Computed values

crystal & symmetry & system & theory & remark & result & measured \\
\hline
scandium digermanide & Cmcm & strained +2.25% in shear between [100] and [001] & v2-sregTM & - & theoretical band gap 0.00 eV & unstrained ScGe2 (Cmcm): band gap = 0 eV (a metal, no gap) \\
Cs4TaSb3N8 & P-4 & - & LAK & - & hole effective mass (harmonic mean over directions) 1.258 m0 & - \\
Mo2Fe3Al & P4/mmm & - & r²SCAN & - & DOS within ~0.2 eV of E$_F$ 0.705 states/eV per atom; spin polarization near E$_F$ 51.08 %; largest atomic spin magnetic moment 2.290 Bohr magnetons & - \\
calcium niobium vanadium oxide (CaNbVO$_6$) & P-1 & P-1 ordered phase, 33% dissimilar pairs & GGA-PBEsol & doubtful: it relaxed to a cell whose proportions differ from the given one's by over 8% & lowest photon energy hν with α ≥ 10 μm⁻¹ 3.217 eV; reflectivity at 589 nm 16.30 %; n(589 nm) 2.354; absorption index k at 589 nm 0.000; n(193 nm) 2.082; absorption index k at 193 nm 1.083 & - \\